Task: estimate the PET-OMat-S (machine-learned potential) result for LiNiLa2Sb4 (space group P-4m2, #115).
Answer: elastic modulus C44 29.77 GPa

Task: estimate the DFT-LDA result for 6R-CaGe2.
Answer: elastic modulus C44 44.60 GPa, νH 0.233, longitudinal sound velocity vl (polycrystalline) 4.835 km/s, transverse acoustic velocity vT in polycrystalline form 2.852 km/s and θD from the mean sound velocity 334.5 K

Task: estimate the EAM (force field) result for CoCu3 (space group I4/mmm).
Answer: elastic modulus C44 86.65 GPa, νH 0.311, longitudinal sound velocity vl (polycrystalline) 4.769 km/s, transverse acoustic velocity vT in polycrystalline form 2.499 km/s and θD from the mean sound velocity 367.2 K

Q: What does DFT (PBEsol) give for PtSe (space group P42/mmc)?
A: The elastic modulus C44 is 17.63 GPa, the νH is 0.409, the longitudinal sound velocity vl (polycrystalline) is 3.758 km/s, the transverse acoustic velocity vT in polycrystalline form is 1.472 km/s, the θD from the mean sound velocity is 179.2 K and the mean magnitude of the group velocity on the Fermi surface is 2.034 10⁵ m/s.

Q: What does DFT (PBEsol) give for Rh?
A: The elastic modulus C44 is 215.4 GPa.
As measured, it has a C44 of 184 GPa (single crystal).

Task: estimate the SevenNet-l3i5 (machine-learned potential) result for BiSnCuAu (space group P3m1, #156).
Answer: elastic modulus C44 20.63 GPa, νH 0.401, longitudinal sound velocity vl (polycrystalline) 3.013 km/s, transverse acoustic velocity vT in polycrystalline form 1.224 km/s and θD from the mean sound velocity 145.4 K

Task: estimate the DFT (PBE) result for NbAs (space group I41md, #109).
Answer: elastic modulus C44 85.76 GPa, νH 0.270, longitudinal sound velocity vl (polycrystalline) 5.976 km/s, transverse acoustic velocity vT in polycrystalline form 3.355 km/s and θD from the mean sound velocity 426.0 K
Experiment gives it a Debye temperature of 450 K (Weyl semimetal phase, single crystal, calorimetric, thermal relaxation calorimetry).

Task: estimate the SevenNet-0 (machine-learned potential) result for Nb2Ti3N5 (space group R-3m, #166).
Answer: elastic modulus C44 164.5 GPa, νH 0.340, longitudinal sound velocity vl (polycrystalline) 7.797 km/s, transverse acoustic velocity vT in polycrystalline form 3.839 km/s and θD from the mean sound velocity 592.4 K